First-principles data

Mg4V6O13 (#5) by DFT (r2SCAN) → magnetic moment per atom 0.00 Bohr magnetons per atom
La2Co3 (Cmce) by optB88-vdW → magnetic moment per atom 0.32 Bohr magnetons per atom
VMnB2 (#38) by DFT (PBEsol) → magnetic moment per atom 0.33 Bohr magnetons per atom
pyrophanite (MnTiO3) (R-3), -4.5% biaxial strain in the (0001) plane, other dimensions held by DFT (PBEsol) → magnetic moment per atom 0.00 Bohr magnetons per atom
TiNiTl (#189) by DFT-LDA → magnetic moment per atom 0.05 Bohr magnetons per atom
MnCoPdPt (#25) by DFT (r2SCAN) (remark: not the ground state) → magnetic moment per atom 1.70 Bohr magnetons per atom
RuWO5 (#107), +2.25% shear, axes [100] and [001] by hybrid DFT (HSE06) → magnetic moment per atom 0.29 Bohr magnetons per atom
MgMnZr2O6 (#146) by DFT (r2SCAN) → magnetic moment per atom 0.00 Bohr magnetons per atom
Pb3SnRu2O9 (#123), (110)-plane biaxial strain: +1.5%, cell clamped out of plane by DFT (PBEsol) → magnetic moment per atom 0.25 Bohr magnetons per atom
NiCrO4 (#63), (001) biaxial strain, ε = -0.8% by DFT-LDA → magnetic moment per atom 0.25 Bohr magnetons per atom
MnS (#166), (0001)-plane biaxial strain: +1.6%, cell clamped out of plane by DFT (PBE) → magnetic moment per atom 0.00 Bohr magnetons per atom
MnCoNi6 (#25) by revPBE → magnetic moment per atom 1.07 Bohr magnetons per atom
CoCl2 (P-3m1), on the lattice of CoBr2 by hybrid DFT (HSE06) → magnetic moment per atom 1.00 Bohr magnetons per atom
VPtSi (#216) by DFT (PBEsol) → magnetic moment per atom 0.33 Bohr magnetons per atom
MnBiTe3 (#12) by r2SCAN+rVV10 → magnetic moment per atom 0.00 Bohr magnetons per atom
Mg3FeNi8O16 (#160) by DFT (r2SCAN) → magnetic moment per atom 0.50 Bohr magnetons per atom
Cr2CN (#123) by r2SCAN+rVV10 → magnetic moment per atom 0.00 Bohr magnetons per atom
PtCoNi6 (#123) by DFT-LDA → magnetic moment per atom 0.72 Bohr magnetons per atom
CaTiAsBr (#25), using the CaTiAsI cell parameters by DFT (PBE) → magnetic moment per atom 0.50 Bohr magnetons per atom
ZnMn2O4 (#74), (001) biaxial strain, ε = +1% by MS2 → magnetic moment per atom 0.29 Bohr magnetons per atom
BaCaRu2O6 (#123) by DFT (PBE) (remark: doubtful) → magnetic moment per atom 0.38 Bohr magnetons per atom
VSnS4 (#156), (0001)-plane biaxial strain: -2.25%, cell clamped out of plane by DFT (r2SCAN) → magnetic moment per atom 0.17 Bohr magnetons per atom
L12 Fe3Pt (#221), [001] axis strained uniaxially by +1% by DFT-LDA → magnetic moment per atom 1.88 Bohr magnetons per atom; vs measured: unstrained Fe0.75Pt0.25 (alloy, Fm-3m): saturation moment per atom = 2.02 μB (experiment)
CoNiB2 (#123) by DFT (r2SCAN) → magnetic moment per atom 0.22 Bohr magnetons per atom